Computed values

- MoP₂ (molybdenum diphosphide) (Cmc2₁): HSE06 E_form -0.6 eV per atom
- TaNbWAl (P4mm), 1 + 1 superlattice: HSE06 average DOS within approximately ±0.4 eV of the Fermi level 0.430 states/eV per atom
- Sn₂MoWO₈ (Imm2), 1 + 1 superlattice: CHGNet 0.3.0 (machine-learned potential) K0 147 GPa
- In₂AlGaSe₆ (R3m), 1 + 1 superlattice: rev-vdW-DF2 directionally averaged hole effective mass (harmonic mean) 0.691 m₀
- CdBr₂ (cadmium bromide), atomically thin sheet: LDA conduction band minimum below the vacuum level 4.0 eV
- Mn₂Ga₂Se₅, atomically thin sheet: HSE06 (remark: not the ground state; doubtful: it includes the strain energy of another functional's geometry) E_form -0.8 eV per atom
- Gd₂B₃C₂ (Cmmm): PBEsol volume per atom 12 A^3/atom
- MoWV8 (P4/n), 2 + 2 superlattice: EV93 calculated Eg 0.0 eV
- Ta₄ReWCr₂ (Pmm2): HISS+SOC calculated Eg 0.0 eV
- TlRbLi₂Se₂ (P4mm): MACE-MPA-0 (machine-learned potential) GH 5.67 GPa, Hill-averaged Young's modulus 15.52 GPa, C11 39.50 GPa, C12 3.06 GPa, C13 15.75 GPa, C33 29.28 GPa
- 3R-cuprous aluminate: PBEsol E_form -2.2 eV per atom
- MoCo₃Pt₄ (I4/mmm): EAM (force field) C44 99.65 GPa, highest Γ-point phonon frequency of the simulation cell 232.4 1/cm, Poisson's ratio (Hill) 0.373, longitudinal sound speed in the polycrystalline material 4.459 km/s, transverse acoustic velocity vT in polycrystalline form 2.004 km/s, Debye temperature ΘD from the average sound velocity 282.4 K
- NbAs (I41md): WC calculated Eg 0.0 eV [experiment: band gap 0 eV (metallic, no gap)]
- HfZrCu₂SnSiP₂ (P-4m2), 2 + 2 superlattice: PET-MAD-S 1.6 (machine-learned potential) C44 69.81 GPa, Poisson's ratio (Hill) 0.259, longitudinal sound speed in the polycrystalline material 5.393 km/s, transverse acoustic velocity vT in polycrystalline form 3.077 km/s, Debye temperature ΘD from the average sound velocity 402.4 K
- La₂Y₂PTeSe₂ (P2/m), 2 + 2 superlattice: PBEsol E_form -1.8 eV per atom
- ZrGeO₄ (zirconium germanate) (Cmmm): rigid-ion Morse (force field) Debye temperature ΘD from the average sound velocity 725.8 K
- NbCd₃ (Pm-3m): vdW-DF-cx volume per atom 19 A^3/atom [experiment: volume 18.72 Å³/atom (diffraction)]
- Mn₂Rh₂Co₂AlGa (P-4m2), 1 + 1 superlattice: PBEsol E_form -0.4 eV per atom
- HfFeZn₂Ag₂ (Imm2), 1 + 1 superlattice: PBEsol+DMFT largest lasting magnetic moment of any d shell in the paramagnetic regime 2.043 μ_B, largest instantaneous d-shell moment m_inst 2.437 μ_B
- tetragonal calcium disilicide: PBEsol+SOC average DOS within approximately ±0.4 eV of the Fermi level 0.278 states/eV per atom
- CuAuS₂F₂ (P2/m), 1 + 1 superlattice: HSE06+D3(BJ) E_form -0.5 eV per atom
- CoNiAu₂Cu₂In₂ (Pmmm), 2 + 2 superlattice: HSE06 (remark: not the ground state; doubtful: it includes the strain energy of another functional's geometry) E_form -0.1 eV per atom
- ReWTe₄ (P-6m2), 1 + 1 superlattice: PBEsol+SOC net magnetization 0.0 μB/atom
- NiPtAl₄ (Pmmn), 2 + 2 superlattice: PBEsol average DOS within approximately ±0.4 eV of the Fermi level 0.415 states/eV per atom
- CsRbKCu3AsP (R3m), 1 + 1 superlattice: PBEsol K0 24 GPa
- Zr₂InAl (Cmmm): r2SCAN average DOS within approximately ±0.4 eV of the Fermi level 0.643 states/eV per atom
- Fr₂ZnCdAs₂ (P-6m2), 1 + 1 superlattice: PET-MAD-S 1.6 (machine-learned potential) C44 9.87 GPa, Poisson's ratio (Hill) 0.274, longitudinal sound speed in the polycrystalline material 2.882 km/s, transverse acoustic velocity vT in polycrystalline form 1.607 km/s, Debye temperature ΘD from the average sound velocity 163.9 K
- ScInN₂ (P-42₁m), 2 + 2 superlattice: PET-OMat-S (machine-learned potential) GH 35.34 GPa, Hill-averaged Young's modulus 96.12 GPa, Poisson's ratio (Hill) 0.360, longitudinal sound speed in the polycrystalline material 5.760 km/s, transverse acoustic velocity vT in polycrystalline form 2.693 km/s, Debye temperature ΘD from the average sound velocity 358.2 K
- TiCl₂Br₂ (P2/c): HSE06+D3 volume per atom 29 A^3/atom
- Er₂BiSe (R-3m): SevenNet-0 (machine-learned potential) GH 23.37 GPa, Hill-averaged Young's modulus 63.60 GPa, C11 108.5 GPa, C12 58.82 GPa, C13 65.16 GPa, C33 91.71 GPa
- CsScO₂ (R-3m): HISS directionally averaged hole effective mass (harmonic mean) 0.991 m₀
- tetragonal yttrium dicarbide: r2SCAN-L volume per atom 14 A^3/atom [experiment: volume 13.95 Å³/atom (diffraction)]